Calculated properties

WC run on CaCo2SiSb (I4mm) finished: density of states within about 0.2 eV of the Fermi level = 0.631 states/eV per atom
LDA run on Hf3Rh2Pt (P4/mmm) (remark: doubtful) finished: density of states within about 0.2 eV of the Fermi level = 0.913 states/eV per atom
PBEsol run on MgAg2SiS4 (P-42m) finished: formation energy = -0.64 eV/atom
LDA run on HfPdNiAl (F-43m) finished: density of states within about 0.2 eV of the Fermi level = 0.644 states/eV per atom, mean Fermi velocity = 4.196 10⁵ m/s
PBEsol+SOC run on Cu8Co (I4/mmm) finished: density of states within about 0.2 eV of the Fermi level = 0.701 states/eV per atom, largest spin moment on one atom = 1.141 μB, largest orbital moment on one atom, in size = 0.146 μB
vdW-DF2 run on Ti3S (R-3c) finished: formation energy = -0.52 eV/atom
PBEsol run on BaSnS2 (Pm) finished: hole mass (harmonic mean over directions) = 0.281 m_e, shear modulus (Hill average) = 22.46 GPa, Young's modulus (Hill average) = 57.09 GPa, Poisson's ratio (Hill average) = 0.271, longitudinal speed of sound in a polycrystal = 3.809 km/s
r2SCAN run on Ba3Sr3B2P2O6 (P-6m2) finished: density = 4.263 g/cm³, mean distance to the nearest neighbour = 2.097 Å, lattice constant a = 5.397 Å, lattice constant c = 13.19 Å, mean distance from Sr to its 3 nearest neighbours = 2.615 Å, mean distance from Ba to its 3 nearest neighbours = 2.693 Å
HSE06+D3 run on CdI2-type VI2 (P-3m1), +3% uniaxial strain along [1-100] finished: lattice constant a = 4.188 Å, lattice constant c = 6.812 Å, density = 4.981 g/cm³, mean distance to the nearest neighbour = 2.855 Å, shortest distance from V to its first shell of neighbours = 2.855 Å, longest distance from V to its first shell of neighbours = 2.886 Å; vs experiment: unstrained VI2 (P-3m1): a = 4.06 Å, density = 5 g/cm³ (273 K)
r2SCAN run on In2Ga2As3Sb (P3m1), biaxially strained by +1% in the (0001) plane finished: volume = 27.6 Å³/atom
WC run on LiNi2IO6 (R3) finished: theoretical band gap = 0.97 eV
LDA run on Ti2Al (P-62m) finished: formation energy = -0.25 eV/atom